{"formula": "La2NiZn", "sg": "Amm2", "xc": "r2SCAN", "average volume per atom [Å3/atom]": 25.6}
{"formula": "LiCo2P2", "sg": "I4/mmm", "case": "with the lattice vectors of MgCo2P2", "xc": "LDA", "mean density of states in a window of roughly ±0.2 eV centred on EF [states/eV per atom]": 0.580}
{"formula": "CaIr2Al3", "sg": "P4/mmm", "xc": "TM", "average volume per atom [Å3/atom]": 16.2}
{"formula": "Fr2MnI2Cl4", "sg": "I4/mmm", "case": "+0.5% biaxial strain in the (001) plane", "xc": "r2SCAN", "lowest zone-center optical phonon frequency (negative if imaginary) [cm^-1]": 31.16}
{"formula": "Cs2Ga2BrCl5", "sg": "P1", "case": "(001)-plane biaxial strain: +1%", "xc": "PBEsol", "E_strained − E_unstrained [meV per atom]": 0.432, "average in-plane stress (σxx + σyy)/2 (tensile > 0) [GPa]": 0.189}
{"formula": "zinc hexafluorostannate (ZnSnF6)", "sg": "R-3", "xc": "r²SCAN+rVV10", "average volume per atom [Å3/atom]": 12.7, "experimental value": "volume 13.55 Å³/atom (diffraction)"}
{"formula": "nickel orthosilicate spinel", "xc": "r2SCAN", "largest local spin magnetic moment μ_spin [μ_B]": 1.683, "experimental value": "Ni2SiO4 (Pnma): ordered moment 2.03 μB (for Ni, 2 K, neutron powder diffraction)"}
{"formula": "BaLa2Mn", "sg": "R3m", "xc": "MACE-MPA-0 (machine-learned potential)", "remark": "without LO-TO splitting", "ω_max(Γ) [cm^-1]": 107}
{"formula": "La2YGa", "sg": "P4/mmm", "xc": "HSE06", "average volume per atom [Å3/atom]": 29.4}
{"formula": "Sc2SbBi", "sg": "P6_3/mmc", "case": "at p = 2 GPa", "xc": "r2SCAN", "mean density of states in a window of roughly ±0.2 eV centred on EF [states/eV per atom]": 0.186}
{"formula": "Ru2RhNiAl4", "sg": "Pmm2", "case": "-3% uniaxial strain along [100]", "xc": "r2SCAN", "E_strained − E_unstrained [meV per atom]": 11.03, "uniaxial stress σ (positive in tension) [GPa]": -9.253}
{"formula": "YRh2Sn", "sg": "I4/mmm", "case": "sheared by +3% between the [110] and [001] axes", "xc": "r²SCAN+D3(BJ)", "mean density of states in a window of roughly ±0.2 eV centred on EF [states/eV per atom]": 0.358, "average electron speed at the Fermi level [10⁵ m/s]": 5.867, "E_strained − E_unstrained [meV per atom]": 3.584, "τ [GPa]": 2.158}
{"formula": "Ti5Ta", "sg": "P-62m", "xc": "OFR2", "mean density of states in a window of roughly ±0.2 eV centred on EF [states/eV per atom]": 1.417}
{"formula": "LaAuZn2Ga", "sg": "I4mm", "xc": "MACE-MPA-0 (machine-learned potential)", "VRH shear modulus G [GPa]": 23.91, "modulus of elasticity (Hill average) [GPa]": 64.36, "c11 [GPa]": 97.43, "c12 [GPa]": 44.21, "c13 [GPa]": 63.90, "c33 [GPa]": 91.59}
{"formula": "Li2Al", "sg": "Cmmm", "xc": "PBEsol", "lowest zone-center optical phonon frequency (negative if imaginary) [cm^-1]": 103.1}
{"formula": "TaRu2Pt", "sg": "I-4m2", "xc": "r2SCAN", "intrinsic resistivity at 300 K [μΩ cm]": 19.2}
{"formula": "RhNiMg2", "sg": "P4/mmm", "xc": "PBEsol", "enthalpy of formation [eV/atom]": -0.28}
{"formula": "Cd2HgZn3Se6", "sg": "P3m1", "xc": "vdW-DF-C09", "enthalpy of formation [eV/atom]": -0.47}
{"formula": "Mo7Ag", "sg": "P4/mmm", "xc": "MACE-MPA-0 (machine-learned potential)", "remark": "without LO-TO splitting", "ω_max(Γ) [cm^-1]": 217}
{"formula": "Bi4S3SeTe2", "sg": "R3m", "xc": "rVV10", "remark": "without LO-TO splitting", "ω_max(Γ) [cm^-1]": 225}
{"formula": "β-hafnium molybdate", "sg": "C2/c", "case": "-1.5% uniaxial deformation along [100]", "xc": "r2SCAN", "lowest zone-center optical phonon frequency (negative if imaginary) [cm^-1]": 70.91}
{"formula": "W2GaC", "sg": "R3m", "case": "(0001)-plane biaxial strain: +1.2%", "xc": "PET-OMAD-S (machine-learned potential)", "average volume per atom [Å3/atom]": 13.0}
{"formula": "Ti2W2N3", "sg": "I4/mmm", "xc": "PET-OMat-S (machine-learned potential)", "compression modulus [GPa]": 304}
{"formula": "Lu2WO6", "sg": "I-42m", "xc": "r2SCAN", "electron effective mass [m_0]": 2.42}